Calculated properties

perfluoropentacene (tetradecafluoropentacene); HSE06; calculated smallest direct gap: 0.75 eV [experiment: C22F14 (P21/c): optical gap = 1.78 eV (film, spectroscopic ellipsometry)]
BaSi2O5 (Cmce); HSE06; calculated smallest direct gap: 5.90 eV
calcium selenite (P21/c); HSE06; calculated smallest direct gap: 6.04 eV
Bi2MoO6 (Pca21); HSE06; calculated smallest direct gap: 3.13 eV; calculated band gap with SOC: 3.10 eV [experiment: band gap = 2.7 eV (approximate value)]